First-principles data

At the DFT (LDA) level, BiLiBa (space group P6<sub>3</sub>/mmc) shows a hole mass (harmonic mean over directions) of 0.135 m_e. At the MS0 level, SnOsTaLi (space group F-43m) shows a hole mass (harmonic mean over directions) of 0.475 m_e. At the DFT-r2SCAN level, Cu2HgZrS2Te2 (space group C2) shows a volume of 25.5 Å³ per atom. According to rev-vdW-DF2, CuCN (cuprous cyanide) (space group P6mm) ((11-20) in-plane biaxial strain of +2.4%, no out-of-plane cell relaxation) has a calculated band gap of 1.31 eV. At the PET-OMat-S (machine-learned potential) level, ZrScGa4 (space group P6/mmm) shows a formation energy of -0.49 eV per atom. At the DFT-PBEsol level, PbGe7SeTe7 (space group Cm) (remark: doubtful: the gap is so narrow that the bands may be inverted) shows an electron effective mass of 0.36 electron masses. Experimentally, unstrained LiNbO3 (R3c) has a band gap of 4.0 eV (approximate value). According to QSGW, ilmenite LN (+2.25% strain applied along the [1-100] axis) has a calculated band gap of 6.89 eV. According to LAK, Na3WO4 (space group I-42m) (remark: doubtful: a missing or small moment may come from starting with too little spin, or none) has a density of states within about 0.2 eV of the Fermi level of 0.483 states/eV per atom. According to HSE06+D3(BJ), Hf<sub>4</sub>Se<sub>7</sub>Te (space group P3m1) has a volume of 24.2 Å³ per atom. According to MS-B86bl, TiTaCo5Pt (space group Pmm2) has a density of states within about 0.2 eV of the Fermi level of 0.604 states/eV per atom. At the LDA+U level, CrZnSi<sub>4</sub>O<sub>10</sub> (space group P4/ncc) shows a largest spin moment on one atom of 3.680 μB. At the PET-OMat-S (machine-learned potential) level, NiCoTi<sub>2</sub>Si<sub>2</sub> (space group R3m) shows an elastic constant C44 of 23.85 GPa, a Poisson's ratio (Hill average) of 0.368, a longitudinal speed of sound in a polycrystal of 6.216 km/s, a transverse speed of sound in a polycrystal of 2.839 km/s and an elastic Debye temperature of 388.4 K. According to DFT-r2SCAN, gamma-silicon nitride ((111) in-plane biaxial strain of +3%, no out-of-plane cell relaxation) has a median energy of the optical transitions of 10.39 eV, an energy relative to the unstrained cell of 37.20 meV/atom and a mean in-plane stress, positive in tension of 22.98 GPa. According to PET-OMat-S (machine-learned potential), Al<sub>7</sub>N<sub>2</sub>P<sub>5</sub> (space group I-4m2) has a bulk modulus of 100 GPa. According to WC, Sr2CoZnO2S2 (space group P3m1) has a volume of 18.3 Å³ per atom. According to PBEsol+SOC, Al<sub>4</sub>Pt<sub>6</sub>CaSr (space group P6/mmm) (constrained to the SrCaPt<sub>6</sub>Ga<sub>4</sub> lattice) (remark: doubtful) has a density of states within about 0.4 eV of the Fermi level of 0.283 states/eV per atom. According to AM05, SbNO (space group Cc) (remark: doubtful: it relaxed to a cell whose proportions differ from the given one's by over 8%) has an electron effective mass of 0.56 electron masses. Experimentally, Cd (P63/mmc) at ambient pressure has a volume of 21.59 Å³/atom (diffraction). At the rSCAN level, hcp cadmium metal (under 1.5 GPa) (remark: doubtful: the k-mesh, or the interpolation on it, may be too coarse) shows a volume of 20.9 Å³ per atom. According to PET-MAD-S 1.6 (machine-learned potential), Sn<sub>2</sub>AgCa (space group P4/nmm) (constrained to the CaAgBi<sub>2</sub> lattice) has a bulk modulus of 30 GPa. According to DFT-PBEsol, NiPt<sub>4</sub>Ti<sub>5</sub>Ge<sub>5</sub> (space group R3m) has an electron effective mass of 2.28 electron masses. According to rVV10, Sb<sub>2</sub>Se<sub>2</sub>Te (space group R-3m) (-2% strain applied along the [0001] axis) (remark: doubtful: the gap is so narrow that the bands may be crossed or inverted) has a calculated band gap of 0.08 eV. According to DFT-PBEsol, Al<sub>3</sub>Cu<sub>4</sub>Ti (space group P4/mmm) has a volume of 13.2 Å³ per atom. Experiment gives NiAl (Pm-3m) a bulk modulus of 158 GPa. At the CHGNet 0.3.0 (machine-learned potential) level, beta-nickel monoaluminide shows a bulk modulus of 159 GPa. According to r2SCANh, MgB<sub>4</sub> (magnesium tetraboride) (space group Pnma) ((001) in-plane biaxial strain of +3.6%) has a calculated smallest direct gap of 0.889 eV.